Simulation summary

Rh2Ag3 in R-3m, at 4 GPa / BEEF-vdW / V/N 16 Å³/atom
Cs₂LiRhF₆ in P3̄m1 / PBE0-1/3 / V/N 18 Å³/atom
SrAgAuSiTe₃Se in P1 / PET-OMat-S (machine-learned potential) / V/N 31 Å³/atom
Nb₂VPt in P4₂/mmc, non-spin-polarized / HSEsol / V/N 16 Å³/atom
Cd₄Hg₂SeSTe₄ in C222, +0.5% equibiaxial strain in (001) / Stillinger-Weber (force field) / V/N 31 Å³/atom
CoCuAl in F-43m / SOGGA / V/N 14 Å³/atom
Sr2HfRuO6 in C2/m, at 10 GPa / SevenNet-0 (machine-learned potential) / V/N 12 Å³/atom
GeO₂ in C2/m, -0.5% strain applied along the [001] axis / SevenNet-0 (machine-learned potential) / V/N 22 Å³/atom [experimental value: unstrained GeO2 (P42/mnm): volume = 9.21 Å³/atom (diffraction)]
CeCu₂Si₂ in I4/mmm / PBEsol / V/N 16 Å³/atom [experimental value: volume = 16.59 Å³/atom (198 K, diffraction)]
Ca₃NiTiO₆ in R3̄c / r2SCAN / V/N 12 Å³/atom
CaIr2In2 in I4/mmm, started as I4/mmm / r2SCAN / V/N 22 Å³/atom
Fe2Pd3Ni3 in Pmmm, -1% biaxial strain in the (001) plane / MACE-MPA-0 (machine-learned potential) / V/N 13 Å³/atom
ordered Cs₀.₅K₀.₅ZnSb₀.₇₅P₀.₂₅ in Cm, +2.4% strain applied along the [001] axis / SevenNet-0+D3(BJ) (machine-learned potential) / V/N 31 Å³/atom
Hf₂Mn₄Al₃ in P3̄m1, non-spin-polarized / PBEsol / V/N 14 Å³/atom
AuAlSe₂ in I4̄2d / PBEsol / V/N 24 Å³/atom
Sn2ZrPbO6 in P4mm, at 5 GPa / SCAN / V/N 14 Å³/atom
C₁₀H₈N₂S₂ in P2₁/c, external pressure of 1.5 GPa / r²SCAN+D3(BJ) / V/N 10 Å³/atom [experimental value: C10H8N2S2 (P21/c) at ambient pressure: volume = 10.94 Å³/atom (153 K, diffraction)]
LuSbO₄ in I4₁/amd / MS-PBEl / V/N 15 Å³/atom
TaAg in P4/nmm / BLYP / V/N 19 Å³/atom
FePd₇ in Fm3̄m, +2.25% equibiaxial strain in (110) / LDA / V/N 14 Å³/atom
WSiC₂ in R3m, +1.6% strain applied along the [11̄00] axis / PBEsol / V/N 12 Å³/atom
ordered Cs₀.₅Li₀.₅Hg₂Bi in P3m1 / MACE-MPA-0 (machine-learned potential) / V/N 34 Å³/atom
Ti₃GeN₂ in P6₃/mmc, -2.25% equibiaxial strain in (112̄0) / MACE-MPA-0 (machine-learned potential) / V/N 11 Å³/atom
Sn2H2Cl4 in P21/c, at 1.5 GPa / r²SCAN+rVV10 / V/N 22 Å³/atom
LuInSe2 in R-3m / PBEsol / V/N 26 Å³/atom
MnCuSi in Cm / r2SCAN / V/N 12 Å³/atom
Sr3SnSe in Pm-3m / vdW-DF2 / V/N 42 Å³/atom
HfCu4Zn in F-43m, -0.5% uniaxial strain along [110] / r2SCAN / V/N 13 Å³/atom
TiSe₅ in Cmcm, +2.4% equibiaxial strain in (010) / rev-vdW-DF2 / V/N 25 Å³/atom
ordered TiPdCuGa₀.₅Al₀.₂₅In₀.₂₅ in I4̄2m / SOGGA11 / V/N 15 Å³/atom
Li2BeSn in F-43m / LDA / V/N 14 Å³/atom
AlSeF in P1̄ / HSE06+D3(BJ) / V/N 18 Å³/atom